DFT results

Y$_{2}$AuZn$_{4}$Al$_{3}$ (space group P$\bar{4}$m2, No. 115) by DFT (r2SCAN) => mean atomic volume 18.4 Å^3/atom
ZrPt5Zn4 (space group P4/mmm) by DFT (r2SCAN) => mean atomic volume 14.9 Å^3/atom
C$_{9}$H$_{6}$CrO$_{3}$ (space group P2$_{1}$/m, No. 11) by r²SCAN+rVV10 => mean atomic volume 10.6 Å^3/atom; vs experiment: volume 11.10 Å³/atom (100 K, diffraction)
Rb$_{3}$NaCu$_{2}$F$_{9}$ (space group P$\bar{3}$m1, No. 164) by DFT (r2SCAN) => mean atomic volume 14.1 Å^3/atom
Sc$_{2}$HfC$_{2}$ (space group R$\bar{3}$m, No. 166) by DFT (r2SCAN) => mean atomic volume 15.9 Å^3/atom
Cu$_{2}$PdSn (space group P4/mmm, No. 123) by DFT (r2SCAN) => mean atomic volume 14.7 Å^3/atom
Pd4Pt7Cu (space group P-3m1) by DFT (r2SCAN) => mean atomic volume 14.9 Å^3/atom
Y$_{2}$Cu$_{2}$In$_{3}$ (space group C2/m, No. 12) by DFT (r2SCAN) => mean atomic volume 21.4 Å^3/atom
NbV$_{2}$MoTe$_{8}$ (space group Pmm2, No. 25) by r²SCAN+rVV10 => mean atomic volume 26.2 Å^3/atom
Ca$_{3}$Au$_{7}$Ge$_{4}$ (space group Imm2, No. 44) by DFT (r2SCAN) => mean atomic volume 20.0 Å^3/atom
Mo2Cr3B4 (space group P21/c) by DFT (r2SCAN) => mean atomic volume 9.5 Å^3/atom
Tl$_{3}$CeSb$_{2}$S$_{6}$ (space group C2/m, No. 12) by r²SCAN+rVV10 => mean atomic volume 26.4 Å^3/atom
NiAl2Si (space group P-3m1) by DFT (r2SCAN) => mean atomic volume 15.1 Å^3/atom
AcMgTlH (space group P4/nmm) by DFT (r2SCAN) => mean atomic volume 23.2 Å^3/atom
Sc2ReB6 (space group Pbam) by DFT (r2SCAN) => mean atomic volume 9.7 Å^3/atom
HfRhSn (space group F$\bar{4}$3m, No. 216) by DFT (r2SCAN) => mean atomic volume 20.9 Å^3/atom
Cs$_{2}$GaTiCl$_{6}$ (space group Immm, No. 71) by r²SCAN+U+rVV10 => mean atomic volume 29.3 Å^3/atom
MgPt6Ge (space group P4/mmm) by DFT (r2SCAN) => mean atomic volume 15.1 Å^3/atom
NbNi$_{6}$Sb (space group Pmm2, No. 25) by DFT (r2SCAN) => mean atomic volume 12.3 Å^3/atom
C$_{16}$H$_{17}$NO$_{4}$ (space group P2$_{1}$, No. 4) by r²SCAN+rVV10 => mean atomic volume 8.8 Å^3/atom
Ta$_{4}$Pd$_{3}$Se$_{16}$ (space group C2/m, No. 12) by r²SCAN+rVV10 => mean atomic volume 22.2 Å^3/atom
Nb$_{5}$FeRu$_{10}$B$_{4}$ (space group P4/m, No. 83) by DFT (r2SCAN) => mean atomic volume 13.0 Å^3/atom
Y$_{6}$Al$_{2}$C (space group Fm$\bar{3}$m, No. 225) by DFT (r2SCAN) => mean atomic volume 25.4 Å^3/atom
Sr3Fe2O4Cl2 (space group I4/mmm) by r²SCAN+U => mean atomic volume 16.7 Å^3/atom
AgPt3O6 (space group Cmmm) by DFT (r2SCAN) => mean atomic volume 11.7 Å^3/atom
TaSiP (space group P4/nmm, No. 129) by DFT (r2SCAN) => mean atomic volume 15.1 Å^3/atom
RbAg$_{2}$AsS$_{4}$ (space group I222, No. 23) by r²SCAN+rVV10 => mean atomic volume 24.0 Å^3/atom
LiIn$_{2}$PaS$_{6}$ (space group R3, No. 146) by DFT (r2SCAN) => mean atomic volume 22.6 Å^3/atom
La$_{6}$CBi$_{2}$N (space group Fm$\bar{3}$m, No. 225) by r²SCAN+rVV10 => mean atomic volume 27.3 Å^3/atom
trigonal Rb$_{2}$GeF$_{6}$ by DFT (r2SCAN) => mean atomic volume 15.6 Å^3/atom; vs experiment: volume 15.61 Å³/atom (diffraction)
LiAuC$_{2}$ (space group P$\bar{6}$m2, No. 187) by DFT (r2SCAN) => mean atomic volume 16.1 Å^3/atom
Ti$_{3}$ZnGa$_{2}$ (space group P4/mmm, No. 123) by DFT (r2SCAN) => mean atomic volume 15.5 Å^3/atom